DFT results

According to r2SCAN+D4, As₂BaMn₂ (I4/mmm, tetragonal) has a v_L of 4.03 km s⁻¹, a transverse sound velocity v_t of 2.33 km s⁻¹ and a Debye temperature of 269 K. When it is measured, the Debye temperature is 246 K (tetragonal ThCr2Si2-type, calorimetric, low-temperature heat capacity).
At the TASK level, hexagonal perovskite Ba₅Nb₄O₁₅ (at the r²SCAN equilibrium geometry) shows a calculated E_g of 3.70 eV. Measurements on it find a band gap of 3.8 eV.
According to PBE+D3, YAG (Al₅O₁₂Y₃) (Ia3̄d, cubic) has a v_L of 8.37 km s⁻¹, a transverse sound velocity v_t of 4.83 km s⁻¹ and a Debye temperature of 721 K. In experiments on it, the longitudinal speed of sound is 8.56 km/s (garnet), the transverse speed of sound is 4.95 km/s and the Debye temperature is 750 K (single crystal).
At the PBE+D3 level, chalcopyrite ZnGeP2 (I-42d) shows a B_0 of 82 GPa. As measured, it has a bulk modulus of 79 GPa (energy-dispersive x-ray diffraction in a diamond anvil cell).
According to optB88-vdW, GdCd4O(BO3)3 (Cm) has a Gd spin magnetic moment m_s of 6.78 μB.
According to r2SCAN+D3, Bi₇F₁₁O₅ (C2, monoclinic) has a cell volume per atom of 14.7 Å3/atom. In the lab, it shows a volume of 14.85 Å³/atom (293 K, diffraction).
According to AM05, beta-GaS (P63/mmc) (remark: it relaxed far from the starting structure; from a calculation that gave no moduli) has a C11 of 79.9 GPa, a C12 of 18.3 GPa, a C13 of 0.7 GPa, a C33 of 3.4 GPa, a C44 of 0.0 GPa and a C66 of 30.8 GPa. As measured, GaS (P63/mmc) has a C11 of 155 GPa (β, neutron scattering), a C12 of 33 GPa (295 K, ultrasound), a C13 of 14.3 GPa (single crystal), a C33 of 35.8 GPa (β, single crystal, Brillouin scattering), a C44 of 9.96 GPa and a C66 of 44.3 GPa (Brillouin scattering by Polian et al.).
At the MS2 level, kagome metal Bi₅CsTi₃ shows an isotropic modulus of rigidity of 16.2 GPa, an isotropic Young's modulus of 40.2 GPa, a polycrystalline Poisson's ratio ν of 0.240, a C11 of 90.8 GPa, a C12 of 35.3 GPa and a C13 of 10.9 GPa.
According to PBE0, pyrope (Al₂Mg₃O₁₂Si₃) has a calculated E_g of 7.83 eV. Measurements on it find a band gap of 8.7 eV (pyrope, 300 K, normal-incidence specular reflectance).
According to AM05, As₂Mn₂Sr (P3̄m1, trigonal) has a Mn spin magnetic moment m_s of 3.27 μB. Measurements on it find an ordered moment of 3.6 μB (trigonal CaAl2Si2-type, for Mn, neutron diffraction).
At the PET-OMATPES (a learned potential that was trained on r2SCAN), at its own relaxed structure and not DFT's level, fluorite CdF₂ shows a cell volume per atom of 13.1 Å3/atom. In experiments on it, the volume is 13.03 Å³/atom (diffraction).
At the HSE06+D3 level, B2 IrSc (Pm3̄m, cubic) shows an a-axis length of 3.157 Å. In experiments on IrSc (Pm-3m), a = 3.205 Å (CsCl type).
According to HSE06, CuLaOSe (P4/nmm, tetragonal) (at the r²SCAN equilibrium geometry) has a calculated lowest direct bandgap of 2.72 eV. As measured, CuLaOSe (P4/nmm) has a band gap of 2.8 eV (powder, diffuse reflectance absorption edge).
According to revPBE+D3, chalcopyrite As₂SiZn (I4̄2d, tetragonal) has an a-axis length of 5.562 Å and a c of 10.822 Å. When As2SiZn (I-42d) is measured, a = 5.611 Å (chalcopyrite, 298 K).
According to r2SCAN+D4, wakefieldite (O₄VY) has a formation energy from the elements of -3.33 eV atom⁻¹.
According to r2SCAN0, HgIn2S4 (Fd-3m) has a formation energy from the elements of -0.71 eV atom⁻¹.
According to r2SCAN+D3, Ba₂CuO₆Te (C2/m, monoclinic) (remark: without LO-TO splitting) has a highest phonon wavenumber at q = 0 (without LO–TO splitting) of 706 1/cm.
According to LAK, stannite-type CoCu₂S₄Sn has an a-axis length of 5.476 Å and a c of 10.953 Å. In experiments on CoCu2S4Sn (I-42m), a = 5.399 Å (tetragonal).
According to r2SCANh, CrCuO₂ (R3̄m, rhombohedral) has a Cr spin magnetic moment m_s of 2.44 μB. Experimentally, CrCuO2 (R-3m) has an ordered moment of 2.8 μB (for Cr, give or take 0.2, the largest moment of an elliptical helix, at 5 K, by neutron diffraction, on a single crystal).
At the revPBE+D3 level, Cr3Si-type AlNb₃ shows an a-axis length of 5.097 Å. Experimentally, it has a = 5.187 Å (Cr3Si type, as cast).
At the PBEsol level, rock-salt CTi (Fm3̄m, cubic) shows a formation energy from the elements of -0.91 eV atom⁻¹. Experiment gives it a formation enthalpy of -184.5 kJ/mol, or -0.9561 eV/atom (298 K).
According to MS2, pseudobrookite-type MgO₅Ti₂ has an a-axis length of 3.732 Å, a unit-cell edge length b of 9.719 Å and a c of 9.997 Å. Measurements on MgO5Ti2 (Cmcm) find a = 3.745, b = 9.728, c = 9.99 Å (diffraction, on the paper's own axes).
According to optB88-vdW, potassium red bronze (KMo₃O₉) has a formation energy from the elements of -2.24 eV atom⁻¹.
According to optB88-vdW, CeTe₃ (Cmcm, orthorhombic) has a cell volume per atom of 31.9 Å3/atom. When CeTe3 (Ama2) is measured, the volume is 31.13 Å³/atom (diffraction).
According to optB86b-vdW, Ba₃ClO₁₀P₃ (Pca2₁, orthorhombic) has an a-axis length of 14.203 Å, a unit-cell edge length b of 5.574 Å and a c of 14.189 Å. In experiments on Ba3ClO10P3 (Pca21), a = 14.277, b = 5.597, c = 14.159 Å (293 K, diffraction, on the paper's own axes).
According to r2SCAN+D3, Ba₃O₉Sb₂Zn (P6₃/mmc, hexagonal) has an a-axis length of 5.841 Å and a c of 14.441 Å. As measured, it has a = 5.854, c = 14.45 Å (diffraction).
At the vdW-DF-cx level, AlB2-type TiB2 (P6/mmm) shows an a-axis length of 3.027 Å and a c of 3.202 Å. In experiments on it, a = 3.028, c = 3.228 Å.
At the OFR2 level, Hf₃Si₂ (P4/mbm, tetragonal) shows a formation energy from the elements of -0.79 eV atom⁻¹.
According to DD-RSH-CAM with spin-orbit coupling, beta-GeS₂ (lattice parameters and atomic positions from r2SCAN+rVV10) has a calculated E_g of 4.38 eV. As measured, GeS2 (phase not stated) has a band gap of 3.4 eV.
According to r²SCAN, Heusler MnRu₂Si (Fm3̄m, cubic) has a cell volume per atom of 12.7 Å3/atom.
According to revPBE, O₁₈Se₅Sr₂V₃ (Pnma, orthorhombic) (remark: it relaxed far from the starting structure; in its own antiferromagnetic order) has a net magnetic moment μ of 0.00 Bohr magnetons per atom.
At the revPBE level, filled skutterudite CeP₁₂Ru₄ shows a calculated E_g of 0.17 eV. As measured, it has an optical gap of 0.2 eV (filled skutterudite, optical).